MoPdPt₄ (space group C2/m, no. 12)
functional: r2SCAN
mean atomic volume: 15.1 Å³/atom

Nd₂Ru₃Ge₅ (space group Ibam, no. 72)
functional: r2SCAN
mean atomic volume: 18.2 Å³/atom

Sr₂ZnReO₆ (space group P2₁/c, no. 14)
functional: r2SCAN
mean atomic volume: 12.4 Å³/atom
expt.: Sr2ZnReO6 (I4/m): volume 12.46 Å³/atom (diffraction)

La₆As₃TeS₂ (space group C2/m, no. 12)
functional: r2SCAN+rVV10
mean atomic volume: 28.8 Å³/atom

Ba₂ZnUSe₅ (space group Cmc2₁, no. 36)
functional: r2SCAN+rVV10
mean atomic volume: 29.0 Å³/atom

C₁₆H₁₄N₄OS (space group P1̄, no. 2)
functional: r2SCAN+rVV10
mean atomic volume: 9.8 Å³/atom

LiNbCoAl (space group F4̄3m, no. 216)
functional: r2SCAN
mean atomic volume: 12.9 Å³/atom

Fe2Pd8Si (space group C2/m)
functional: r2SCAN
mean atomic volume: 14.4 Å³/atom

MnScZr2S6 (space group R3)
functional: r2SCAN
mean atomic volume: 21.0 Å³/atom

Y₂Fe₇B₃ (space group P6/mmm, no. 191)
functional: r2SCAN
mean atomic volume: 12.6 Å³/atom

La4Ag2AuGa (space group R-3m)
functional: r2SCAN
mean atomic volume: 27.3 Å³/atom

NaZn₁₃ (space group Fm3̄c, no. 226)
functional: r2SCAN
mean atomic volume: 15.7 Å³/atom
expt.: volume 16.55 Å³/atom (diffraction)

CrRh₆Ir₂ (space group C2/m, no. 12)
functional: r2SCAN
mean atomic volume: 13.7 Å³/atom

TlPbNpBr₆ (space group P3̄1c, no. 163)
functional: r2SCAN+U
mean atomic volume: 39.9 Å³/atom

CuMoC₂O₄NH₅ (space group P1̄, no. 2)
functional: r2SCAN
mean atomic volume: 10.9 Å³/atom

TlSrHoCl6 (space group P-31c)
functional: r2SCAN+rVV10
mean atomic volume: 32.2 Å³/atom

Na₂LiAsBr₆ (space group R3, no. 146)
functional: r2SCAN+rVV10
mean atomic volume: 28.0 Å³/atom

Cu2Ag3Au2 (space group Cmmm)
functional: r2SCAN
mean atomic volume: 15.8 Å³/atom

NdSmBr₅ (space group P2₁/m, no. 11)
functional: r2SCAN+rVV10
mean atomic volume: 30.1 Å³/atom

Nb2Se2IBr (space group Imm2)
functional: r2SCAN+rVV10
mean atomic volume: 25.0 Å³/atom

CrI₂Br (space group C2/m, no. 12)
functional: r2SCAN+U+rVV10
mean atomic volume: 32.4 Å³/atom

Ba2Rh2GeSi (space group P4mm)
functional: r2SCAN+rVV10
mean atomic volume: 27.9 Å³/atom

Ba6Pd3Au (space group P21/m)
functional: r2SCAN
mean atomic volume: 38.6 Å³/atom

Cu₂In₂Hf₃Se₈ (space group C2/m, no. 12)
functional: r2SCAN
mean atomic volume: 24.4 Å³/atom

NiPd₆Zn₂ (space group P4₂/mnm, no. 136)
functional: r2SCAN
mean atomic volume: 14.1 Å³/atom

MnRhZn₆ (space group P6̄m2, no. 187)
functional: r2SCAN
mean atomic volume: 13.7 Å³/atom

Ca2RuZn3 (space group R-3m)
functional: r2SCAN
mean atomic volume: 18.6 Å³/atom

Tb₆IrI₁₀ (space group P1̄, no. 2)
functional: r2SCAN+rVV10
mean atomic volume: 36.8 Å³/atom

Ag4AuSe2 (space group Cc)
functional: r2SCAN
mean atomic volume: 20.3 Å³/atom

silver fluorosilicate (space group C2/m, no. 12)
functional: r2SCAN
mean atomic volume: 13.0 Å³/atom

NaSbCl₂F₄ (space group P4₂/m, no. 84)
functional: r2SCAN
mean atomic volume: 20.0 Å³/atom

Nb₅Se₂S₂ (space group C2/m, no. 12)
functional: r2SCAN
mean atomic volume: 18.0 Å³/atom